{"compound": "AlCu (110)", "space_group": "P4/mmm, no. 123", "system": "8.2 Å film", "method": "DFT (PBE)", "work function φ [eV]": 4.4}
{"compound": "CrCS", "space_group": "Pmn21", "system": "(100) surface, 5.8 Å film", "method": "DFT (r2SCAN)", "remark": "doubtful: the cells may differ in a second way, such as a distortion that only some of them made, so their differences needn't come from the stated change", "work function φ [eV]": 5.1}
{"compound": "MgCo3O4", "space_group": "C2/m", "system": "(100) surface, 14.3 Å film", "method": "DFT (PBEsol)", "remark": "not the ground state", "work function φ [eV]": 4.1}
{"compound": "WCu2P2Cl2", "system": "neutral P-site vacancy in a sheet, 28-atom cell", "method": "DFT (PBEsol)", "remark": "doubtful", "work function φ [eV]": 4.1}
{"compound": "MoC (110)", "space_group": "F-43m, no. 216", "system": "9.9 Å film", "method": "DFT (PBE)", "work function φ [eV]": 4.8, "observed": "MoC (phase not stated): work function 3.8 eV"}
{"compound": "CoNiSi2", "space_group": "Pmc21", "system": "(010) surface, 11.5 Å film", "method": "DFT (PBEsol)", "work function φ [eV]": 4.3}
{"compound": "NiPtSi2 (010)", "space_group": "Pmc21, no. 26", "system": "17.2 Å film", "method": "DFT (LDA)", "work function φ [eV]": 5.0}
{"compound": "BiSbSeTe2", "system": "neutral Bi-on-Se antisite in a sheet, 20-atom cell", "method": "DFT (LDA)", "remark": "doubtful", "work function φ [eV]": 5.2}
{"compound": "FeSe", "system": "freestanding sheet", "method": "DFT (LDA)", "work function φ [eV]": 4.5}
{"compound": "Ir2BaP2 (101)", "space_group": "I4/mmm, no. 139", "system": "7.5 Å film", "method": "DFT (PBEsol)", "work function φ [eV]": 4.0}
{"compound": "BO2N", "space_group": "Pmm2, no. 25", "system": "freestanding sheet, 3 layers", "method": "r2SCAN+rVV10", "remark": "doubtful", "work function φ [eV]": 7.9}
{"compound": "CdI2-type TiTe2", "system": "freestanding sheet, 1 layer", "method": "DFT (LDA)", "work function φ [eV]": 5.0, "observed": "TiTe2 (1T-CdI2 type, P-3m1): work function 5.5 eV ((001) face, very-low-energy electron diffraction)"}
{"compound": "hcp Re (11-20)", "space_group": "P63/mmc, no. 194", "system": "8.3 Å film", "method": "DFT (PBEsol)", "work function φ [eV]": 4.0, "observed": "work function 5.08 eV (single crystal, (11-20) face, clean surface, field emission)"}
{"compound": "FeMnP2Te6", "space_group": "R3, no. 146", "system": "freestanding sheet, 2 layers", "method": "DFT (LDA)", "work function φ [eV]": 4.8}
{"compound": "WC-type NbN (11-20)", "space_group": "P-6m2, no. 187", "system": "8.9 Å film", "method": "DFT (LDA)", "work function φ [eV]": 4.3, "observed": "NbN (phase not stated): work function 3.92 eV"}
{"compound": "HfSeTe", "space_group": "P3m1, no. 156", "system": "freestanding sheet, 3 layers", "method": "PBE+D3(BJ)", "remark": "doubtful", "work function φ [eV]": 4.9}